Simulation summary

Task: estimate the r2SCAN result for Ni3(O2)4 (R-3).
Answer: total magnetic moment per atom 0.11 μB per atom

Task: estimate the PBE0 result for Ca on Hf's site next to Lu on Hf's site in monoclinic HfO2 (P21/c) (remark: the host may rearrange around Ca_Hf–Lu_Hf(+2); the host may rearrange around Ca_Hf–Lu_Hf(+1)).
Answer: ε(+2/+1) − Ev 0.63 eV

Q: What does r2SCAN+rVV10 with HSE06 band edges give for an indium vacancy in Ag2In2SeS3 (C2, No. 5) (at the allowed chemical potentials that minimize its formation energy) (remark: further charges may be stable)?
A: The formation energy at the VBM for charge state +3 is 2.34 eV, the formation energy at the VBM for charge state +2 is 2.23 eV, the formation energy at the VBM for charge state +1 is 2.28 eV and the formation energy at the VBM for charge state -1 is 3.17 eV.

Task: estimate the r2SCAN with HSE06 band edges result for a carbon-for-oxygen substitution in lithium peroxide (P-62m, No. 189) (Wyckoff 4h (1/3, 2/3, 0.19), μi from the host's decomposition phases) (remark: further charges may be stable).
Answer: formation energy at the VBM for charge state 0 6.38 eV, formation energy at the VBM for charge state -1 7.70 eV and formation energy at the VBM for charge state -2 9.95 eV

Q: What does r2SCAN give for La4NiO8 (Cmmm, No. 65)?
A: The shortest Ni–O distance is 1.82 Å and the shortest La–O distance is 2.27 Å.

Q: What does HSE06 give for a nitrogen-for-sulfur substitution in chalcopyrite copper aluminum sulfide?
A: The acceptor ionization energy (0/−1) is 0.65 eV and the Ec − ε(0/−1) is 2.51 eV.

Task: estimate the r2SCAN result for ScGaO3 (10-10) (P63cm, No. 185) (terminated by O over ScGaO, O and ScGaO3, from the bulk band edges).
Answer: conduction band minimum below the vacuum level 2.46 eV

Task: estimate the r2SCAN+rVV10 result for the (110) surface of Mg4MnTe4Se (I-4) (ending in half a plane of Te over Mn and, on the other side, ending in half a plane of Te over Mg).
Answer: mean specific surface energy 0.67 J/m^2, energy of occupied surface states above the valence band maximum 0.53 eV, depth of empty surface states below the conduction band minimum 0.23 eV and average isotropic surface stress (positive = tensile) 0.6 N/m

Q: What does r2SCAN give for Fe7Co (001) (C2/m, No. 12) (terminated by Fe over Fe, Fe, Fe, Fe and Co)?
A: The work function Φ is 3.85 eV.

Q: What does r2SCAN give for ferroelectric orthorhombic zirconium dioxide (110) (terminated by 2 O over O)?
A: The E_surf is 1.66 J/m^2.
In the lab, ZrO2 (monoclinic, P21/c) shows a mean surface energy of 1.9 J/m² (surface enthalpy, derived from experimental data).

Q: What does PBE0 give for a sulfur-for-oxygen substitution adjacent to a chlorine-for-oxygen substitution in beta-gallium(III) oxide (C2/m, No. 12)?
A: The ε(+3/+1) − Ev is 1.72 eV.

Task: estimate the r2SCAN+rVV10 with HSE06 band edges result for an indium-for-cadmium substitution in Cd5TeS4 (I-4m2, No. 119) (at (0, 0, 0.19), Wyckoff 4e, for the growth condition that minimizes the defect's E_f).
Answer: formation energy for EF in the middle of the band gap -0.26 eV

Q: What does r2SCAN with HSE06 band edges give for Sb vacancy in RhSbSe (P213)?
A: The number of unpaired electrons in the +1 charge state is 0.00 and the number of unpaired electrons in the 0 charge state is 1.

Q: What does r2SCAN give for BaAl4Sb2O12 (100) (I4/m, No. 87) (terminated by 3 O over Al4Sb2O6, from the bulk band edges)?
A: The conduction band minimum below the vacuum level is 3.62 eV.

Q: What does r2SCAN+rVV10 give for SrTe2F10 (C2/c)?
A: The shortest Te–F distance is 1.92 Å and the shortest Sr–F distance is 2.49 Å.

Q: What does HSE06 give for a magnesium-for-aluminum substitution in SrAl2GeO6 (C2/c, No. 15)?
A: The ε(+1/−1) − Ev is 1.07 eV and the Ec − ε(+1/−1) is 4.54 eV.

Task: estimate the r2SCAN with HSE06 band edges result for a copper antisite on the silver site in AgCuGeSe3 (Cc, No. 9) (at the allowed chemical potentials that minimize its formation energy).
Answer: formation energy for EF in the middle of the band gap 0.07 eV

Q: What does r2SCAN+rVV10 give for the (100) surface of GeS (P4/nmm) (ending in half a plane of GeS over GeS, from the bulk band edges)?
A: The ionisation energy is 4.59 eV.
When GeS (orthorhombic (GeS-type, Pnma)) is measured, the ionisation energy is 5.7 eV (photoemission).

Q: What does r2SCAN with HSE06 band edges give for a silicon-for-gallium substitution in ZnGa3ON3 (P1, No. 1) (Wyckoff 1a, (x, y, z) = (0.16, 0.83, 0.75), μi fixed by the compound's decomposition products) (remark: further charges may be stable)?
A: The formation energy for EF in the middle of the band gap is -0.12 eV.

Q: What does HSE06 give for an yttrium-for-hafnium substitution adjacent to a lanthanum-for-zirconium substitution in HZO (Pc, No. 7) (compositionally ordered alloy) (remark: the host may rearrange around La_Zr–Y_Hf(+2); the host may rearrange around La_Zr(+2); the host may rearrange around Y_Hf(+1))?
A: The pairing energy for Fermi level at the host's own trapped hole's level (energy cost of separating the pair) is 0.72 eV.

Task: estimate the r2SCAN on a learned potential's paths result for Mg migration by the vacancy mechanism in MgZn2TeO6 (C2/c) (charge: 2, path: the easiest).
Answer: migration barrier 1.76 eV

Q: What does HSE06 give for a zirconium-for-lanthanum substitution in hexagonal lanthana (remark: a level of Zr_La(0) may be missing)?
A: The metastable ε(+1/0) − Ev is 4.78 eV, the metastable donor ionization energy (+1/0) is 0.53 eV, the metastable acceptor ionization energy (0/−1) is 4.78 eV and the metastable Ec − ε(0/−1) is 0.52 eV.

Q: What does r2SCAN give for a dilute Cu impurity in scandium monogermanide (Cmcm, No. 63) (remark: it replaces Ge)?
A: The solution energy referenced to the solute chemical potential at saturation is 0.88 eV and the misfit volume ΔV is -0.8 Å³ per solute atom.

Q: What does HSE06 give for a cadmium self-interstitial in rock-salt cadmium sulphide (remark: further charges may be stable)?
A: The ε(+2/+1) − Ev is 1.22 eV, the Ec − ε(+2/+1) is 0.01 eV, the ε(+1/0) − Ev is 1.24 eV and the donor ionization energy (+1/0) is 0.00 eV.